Computed values

HSE06 run on NaGaAsH (P63mc) finished: volume = 18.6 Å³/atom
rSCAN run on SnS (P21/m) finished: hole effective mass (harmonic mean over directions) = 0.166 m0; vs measured: SnS (orthorhombic, Pnma): hole mass = 0.95 m_e (density-of-states)
LAK run on BaGa2B2O7 (R32) (remark: doubtful) finished: hole effective mass (harmonic mean over directions) = 7.434 m0
PET-OMat-S (machine-learned potential) run on VCrP8 (C2) finished: ΔHf = -0.32 eV per atom
vdW-DF-C09 run on SrPt2Zn3 (Cmcm) finished: density of states within about 0.4 eV of the Fermi energy = 0.382 states/eV per atom
PET-MAD-S 1.6 (machine-learned potential) run on Ti4ZnRh (P4/nmm), at 16 GPa finished: volume = 14.1 Å³/atom
BEEF-vdW run on Ti3Nb3Ge4 (Amm2), +2% biaxial strain in the (001) plane, other dimensions held finished: density of states within about 0.2 eV of the Fermi energy = 0.438 states/eV per atom, strain energy per atom = 13.13 meV/atom, mean biaxial stress (tension positive) = 6.259 GPa
r2SCAN+D3(BJ) run on LaBr3 (Cmcm) finished: volume = 30.9 Å³/atom; vs measured: LaBr3 (P63/m): volume = 30.98 Å³/atom (diffraction)
PET-OMat-S (machine-learned potential) run on RhRu6Pt (P-6m2), on the lattice of RhCo6Pt finished: isotropic shear modulus μ (Hill approximation) = 266.0 GPa, Young's modulus E in the Hill approximation = 699.7 GPa, single-crystal elastic constant C11 = 1012 GPa, single-crystal elastic constant C12 = 446.3 GPa, single-crystal elastic constant C13 = 409.9 GPa, single-crystal elastic constant C33 = 1128 GPa
PET-OMAD-S (machine-learned potential) run on Al4BP5 (R3m) finished: isotropic shear modulus μ (Hill approximation) = 46.26 GPa, Young's modulus E in the Hill approximation = 118.5 GPa, single-crystal elastic constant C11 = 149.6 GPa, single-crystal elastic constant C12 = 58.68 GPa, single-crystal elastic constant C13 = 50.72 GPa, single-crystal elastic constant C33 = 195.6 GPa
HSE06+D3 run on C2H4N2O2 (P21/c), at 6 GPa finished: lattice parameter a = 3.146 Å, lattice parameter b = 5.797 Å, lattice constant c = 8.440 Å, density = 1.993 g/cm^3, avg. NN distance rNN = 1.102 Å, shortest H nearest-neighbour distance = 1.044 Å; vs measured: C2H4N2O2 (P21/c): a = 3.493, b = 6.195, c = 8.952 Å (single crystal, 100 K, single-crystal X-ray diffraction, on the paper's own axes)
PBEsol run on TaAg2Al2Ge (I4/mmm) finished: lowest optical-branch frequency at the BZ center (negative for an imaginary mode) = -43.71 cm⁻¹